Calculated properties

r²SCAN gives anticotunnite Li2O a volume per atom of 7.6 A^3/atom. Experiment gives Li2O (Fm-3m) a volume of 8.23 Å³/atom (diffraction).
HSE06 predicts that SrTa2N4 (P21) has a volume per atom of 17.6 A^3/atom.